Computed values

Al2SnSe (I-42d), +3% biaxial strain in the (110) plane by r2SCAN (remark: without LO-TO splitting) => highest zone-center phonon 336 cm⁻¹
Nb5Pd (Cmmm), +2% biaxial strain parallel to (010) by r2SCAN (remark: without LO-TO splitting) => highest zone-center phonon 222 cm⁻¹
rock salt stannous selenide, -3% [111] uniaxial strain by PBEsol (remark: without LO-TO splitting) => highest zone-center phonon 60 cm⁻¹
ordered Ge0.25Si0.75 (P-3m1) by PET-OMAD-S (machine-learned potential) (remark: without LO-TO splitting) => highest zone-center phonon 485 cm⁻¹; vs measured: Ge0.25Si0.75 (diamond-type random alloy, Fd-3m): highest zone-centre phonon = 502 cm⁻¹ (film, 300 K, Raman scattering)
SrSbBiO6 (P312), -1.5% [11-20] uniaxial strain by r2SCAN (remark: without LO-TO splitting) => highest zone-center phonon 646 cm⁻¹
SnGe5S2Te4 (Cm) by r2SCAN (remark: without LO-TO splitting) => highest zone-center phonon 225 cm⁻¹
Fe2Co3Ge (P-3m1), -2% [0001] uniaxial strain by r2SCAN (remark: without LO-TO splitting) => highest zone-center phonon 294 cm⁻¹
VFe3 (Pm-3m) by SevenNet-0 (machine-learned potential) (remark: without LO-TO splitting) => highest zone-center phonon 193 cm⁻¹
CdIn2SnN4 (I-42m), same cell size and shape as CdIn2GeN4 by PET-OMat-S (machine-learned potential) (remark: without LO-TO splitting) => highest zone-center phonon 661 cm⁻¹
MnRu2Bi (Fm-3m) by LDA (remark: without LO-TO splitting) => highest zone-center phonon 203 cm⁻¹
A15 V3Ge (Pm-3n), -1.5% uniaxial strain along [001] by PBEsol (remark: without LO-TO splitting) => highest zone-center phonon 296 cm⁻¹
Al2ZrN2 (R-3m) by rVV10 (remark: without LO-TO splitting) => highest zone-center phonon 515 cm⁻¹
InAl3P3Sb (P3m1) by LDA (remark: without LO-TO splitting) => highest zone-center phonon 450 cm⁻¹
ordered In0.5Al0.5Sb (R3m) by SevenNet-l3i5 (machine-learned potential) (remark: without LO-TO splitting) => highest zone-center phonon 262 cm⁻¹
TaVSiC3 (P3m1) by PET-OMat-S (machine-learned potential) (remark: without LO-TO splitting) => highest zone-center phonon 720 cm⁻¹
CdSbP (I212121) by r2SCAN (remark: without LO-TO splitting) => highest zone-center phonon 337 cm⁻¹